DFT results

Crystal & Space group & Case & Method & Result & lab value \\
\hline
RbCuPdSe5 & #11 & - & hybrid DFT (HSE06) & computed E_gap 1.77 eV & - \\
Gd3Si5B & P-62m & - & DFT-PBE & modulus of rigidity 39 GPa; elastic modulus 104 GPa & - \\
VAu5Ga2 & #26 & - & DFT (r2SCAN) & modulus of rigidity 18 GPa; elastic modulus 51 GPa & - \\
Ni3Sc2O6 & #12 & - & r2SCAN+U & V/N 10.6 Å^3/atom & - \\
Ba3CrSn2O9 & #12 & - & r2SCAN+U & magnetic moment 0.00 μB/atom & - \\
TlAgAsTe2 & P21/c & - & r2SCAN+rVV10 & formation energy from the elements -0.14 eV atom⁻¹ & - \\
KIn3S4 & I422 & - & r2SCAN+rVV10 & density 4.29 g/cc; formation energy with respect to competing phases 76 meV atom⁻¹; cohesive energy 3.50 eV atom⁻¹ & - \\
Cu2Co9O11 & #164 & - & r2SCAN+U & formation energy from the elements -1.12 eV atom⁻¹ & - \\
MnCr5O16 & #14 & - & r2SCAN+U & formation energy from the elements -1.63 eV atom⁻¹ & - \\
GaCrWO6 & #65 & - & r2SCAN+U & computed smallest direct band-gap energy E_g,dir 1.69 eV & - \\
NbSbO4F2 & #24 & - & DFT (r2SCAN) & magnetic moment 0.00 μB/atom & - \\
NaMnCrBr6 & #216 & - & r2SCAN+U & maximum local magnetic moment 4.47 Bohr magnetons; μ_0M 0.34 T; energy by which FM order is favored over the best competing order 31 meV per magnetic atom & - \\
NaGaTe2 & #140 & - & r2SCANh & formation energy from the elements -0.75 eV atom⁻¹ & - \\
NiSb2 & #205 & - & r2SCAN+rVV10 & magnetic moment 0.00 μB/atom & - \\
K2FeBr4 & #2 & - & r2SCAN+U+rVV10 & V/N 32.5 Å^3/atom & - \\
ScRu4Si3 & Im-3m & - & DFT (r2SCAN) & magnetic moment 0.00 μB/atom & - \\
ThVO4 & I41/amd & temperature: 1200 & PET-OMat & difference between the highest and lowest coefficients of linear thermal expansion along the lattice axes over 300–1200 K, from molecular dynamics with a universal machine-learning interatomic potential 3.5 ×10⁻⁶ K⁻¹ & - \\
BaHgO2 & #182 & - & hybrid DFT (HSE06) & computed E_gap 3.80 eV & - \\
CuTiF4 & #14 & - & hybrid DFT (HSE06) & computed E_gap 3.06 eV & - \\
PH2F3 & #8 & - & r2SCAN+D4 & density 2.04 g/cc & - \\
Na2CrTcO6 & #14 & - & r2SCAN+U & formation energy from the elements -1.92 eV atom⁻¹ & - \\
Ni2PdO4 & #227 & - & DFT (r2SCAN) & maximum local magnetic moment 1.07 Bohr magnetons; μ_0M 0.00 T; absolute value of the spin polarization at E_F 100 % & - \\
NiRhF7 & #74 & - & r2SCAN+U & V/N 13.8 Å^3/atom & - \\
Nb3Br7 & #139 & - & r2SCAN+D4 & formation energy from the elements -1.06 eV atom⁻¹ & - \\
SrNi4PtSb3 & #38 & - & DFT (r2SCAN) & V/N 18.5 Å^3/atom & - \\
CaAl2ThO6 & #155 & - & hybrid DFT (HSE06) & computed E_gap 6.55 eV & - \\
Ag2VO4 & #2 & - & hybrid DFT (HSE06) & computed smallest direct band-gap energy E_g,dir 0.48 eV & - \\
Ra2BN2H & Cmcm & - & r2SCANh & computed E_gap 2.73 eV & - \\
ZrIn4 & Cmcm & - & DFT (r2SCAN) & density 7.96 g/cc; cohesive energy 3.25 eV atom⁻¹; DOS(E_F) 0.59 per eV per atom & - \\
ZnGa4TcTe8 & P-4 & double counting: following, kelvin: 600 & PBEsol+DMFT at 600 K, paramagnetic & PM-phase electronic gap within DMFT 0.5 eV; largest long-lived local moment along one axis in paramagnetic DMFT 4.1 Bohr magnetons; maximum DMFT instantaneous local moment √⟨m_z²⟩ 4.24 Bohr magnetons & - \\
MoCl2F & #12 & - & r2SCAN+rVV10 & maximum local magnetic moment 1.27 Bohr magnetons; μ_0M 0.00 T; energy by which FM order is favored over the best competing order -265 meV per magnetic atom & - \\
FeO & #15 & - & r2SCAN+U & V/N 10.5 Å^3/atom & FeO (R-3m): volume = 10.05 Å³/atom (10 K, diffraction) \\